1. NaCl-type calcium sulfide, under uniaxial strain of -1% in the [001] direction: PBEsol on HSE06 bands+SOC directionally averaged electron mobility at 300 K 83.92 cm² V⁻¹ s⁻¹, longitudinal electron mobility (parallel to stress, 300 K) 81.22 cm² V⁻¹ s⁻¹, electron mobility μe at 300 K averaged over directions normal to the stress axis 85.27 cm² V⁻¹ s⁻¹
2. β-cesium chloride: DFT-r2SCAN Voigt-Reuss-Hill Poisson ratio ν_VRH 0.315, polycrystalline longitudinal sound velocity 2.664 km s⁻¹, vt (polycrystal) 1.383 km s⁻¹, Debye characteristic temperature from elastic data 131.7 K; vs lab value: CsCl (CsCl type, Pm-3m): longitudinal speed of sound 2.809 km/s (298 K, Hill average from single-crystal constants, ultrasonic pulse), transverse speed of sound 1.594 km/s (286 K, Hill average from single-crystal constants, ultrasonic pulse), Debye temperature 159.6 K (293 K, from elastic constants, Hill average from single-crystal constants); CsCl (Pm-3m): Poisson's ratio 0.264 (isotropic value compiled from measured elastic data)